First-principles data

| Formula | Space group | System | Method | Remark | Top optical phonon [cm-1] | experimental value |
|---|---|---|---|---|---|---|
| rubidium potassium platinum fluoride RbKPtF6 | P312 | - | PBEsol | without LO-TO splitting | 573 | - |
| Rh2O3(II)-type gallium oxide | - | -1% uniaxial strain along [001] | r²SCAN | without LO-TO splitting | 749 | unstrained Ga2O3 (beta (monoclinic), C2/m): highest zone-centre phonon = 766.2 cm⁻¹ (single crystal, Raman spectroscopy) |
| silicon tetrachloride (SiCl4) | C2/c | at 3 GPa | PET-MAD-S 1.6+D3(BJ) (machine-learned potential) | without LO-TO splitting | 627 | - |
| scandium indium yttrium nitride Sc2In2YN5 | R-3m | - | PBEsol | without LO-TO splitting | 608 | - |
| TaTi3S4Se4 | P3m1 | - | r²SCAN+D3(BJ) | without LO-TO splitting | 378 | - |
| HfVSn | I4/mmm | - | PBEsol | without LO-TO splitting | 276 | - |
| ordered Hf0.5Zr0.5SiO4 | I-4 | - | r²SCAN | without LO-TO splitting | 895 | Hf0.5Zr0.5SiO4 (alloy, I41/amd): highest zone-centre phonon = 1014 cm⁻¹ (Raman spectroscopy) |
| hafnium cobalt phosphide Hf2CoP | Amm2 | - | PBEsol | without LO-TO splitting | 372 | - |
| L12 NbRh3 | - | - | HSE12 | without LO-TO splitting | 241 | - |
| ZnPd5As | P4/mmm | on the lattice of MgPd5As | r²SCAN | without LO-TO splitting | 224 | - |
| Hf2Zr3VN6 | P-62m | - | SevenNet-l3i5 (machine-learned potential) | without LO-TO splitting | 732 | - |
| Li3Cl2At | Imm2 | - | rev-vdW-DF2 | without LO-TO splitting | 377 | - |
| In3AlSb2As2 | R3m | - | r²SCAN | without LO-TO splitting | 347 | - |
| TaP | P-62m | - | PET-OMat-S (machine-learned potential) | without LO-TO splitting | 404 | TaP (non-centrosymmetric body-centred tetragonal (NbAs type), I41md): highest zone-centre phonon = 410.9 cm⁻¹ (single crystal, 300 K, polarized micro-Raman) |
| cristobalite-type PNO | I2_12_12_1 | +1.6% uniaxial strain along [100] | PBEsol | without LO-TO splitting | 1258 | - |
| In2Ga2S3Se | P3m1 | at 3 GPa | rVV10 | without LO-TO splitting | 326 | - |